Computed values

[GGA-PBEsol] SiCO4 [P21], substitutional Al on the C site (Al(C)), 1-in-4 replacement: net spin magnetization integrated over the cell = 1 μB, largest local magnetic moment (spin contribution) = 0.150 μB
[DFT-LDA] Ta2C [P-31m]: cell volume per atom = 13 Å³ per atom [expt.: Ta2C (P-3m1): volume 13.77 Å³/atom (293 K, diffraction)]